- monoclinic MgZn2O3 [Cm, no. 8], uniaxial strain ε = +2% along [010]: PBE CBM effective mass 0.22 m_e
- WTiSe4, nanosheet: HSE03 calculated VBM–CBM gap 0.00 eV
- trigonal ordered MgS0.5Te0.5 [P3m1, no. 156], ε_biax = +1% in the (0001) plane: PBEsol static ε_r 8.3
- ZrSiO4 [P2]: r2SCAN volume 18.8 Å^3/atom; vs measured: ZrSiO4 (I41/amd): volume = 10.94 Å³/atom (diffraction)
- SnSeTe, nanosheet: PBEsol+SOC (remark: doubtful) work function 5.06 eV
- rhombohedral SrMgS2 [R-3m, no. 166]: MACE-MPA-0 (machine-learned potential) ΔH_f -1.72 eV/atom
- LaAl4 [I4/mmm]: PBEsol cell length a 4.295 angstrom, c-axis lattice parameter 11.26 angstrom, theoretical density 3.948 g/cm³, mean nearest-neighbour (NN) spacing 2.734 angstrom; vs measured: a = 4.48 Å (D1_3), density = 4.08 g/cm³ (tetragonal, X-ray density)
- vacancy-ordered double perovskite Cs2ZrCl6: HSE06@PBE calculated VBM–CBM gap 5.40 eV; vs measured: Cs2ZrCl6 (Fm-3m): optical gap = 4.77 eV (nanostructure, UV-visible absorption onset)
- rhombohedral Pb3Si5 [R3m, no. 160]: PBE calculated VBM–CBM gap 0.00 eV
- tetragonal LaRu2Ge2 [I4/mmm, no. 139]: PBEsol volume 18.3 Å^3/atom
- ilmenite-type ZnTiO3 [R-3, no. 148], uniaxial strain ε = +0.8% along [11-20]: PBE average transverse strain -0.271 %
- HfVN2 [P-3m1]: PET-OMat-S (machine-learned potential) G_VRH 134.0 GPa, isotropic Young's modulus in the Voigt–Reuss–Hill (VRH) scheme 337.4 GPa, elastic stiffness c11 378.0 GPa, elastic stiffness c12 69.68 GPa, elastic stiffness c13 197.9 GPa, elastic stiffness c33 515.9 GPa
- HgZnTe2 [P-4m2], -4.5% uniaxial strain along [001], other dimensions held: HSE06@PBE calculated VBM–CBM gap 0.97 eV
- As2S3, nanosheet, -2% in-plane uniaxial strain perpendicular to the shortest lattice vector: SCAN electron affinity (EA) 3.73 eV
- AuPtAl4 [Cccm]: PBEsol ΔH_f -0.48 eV/atom
- Ga3Al2InSb6 [Cm], +1.6% uniaxial strain along [100]: PBEsol maximum first-shell bond length around indium 3.396 angstrom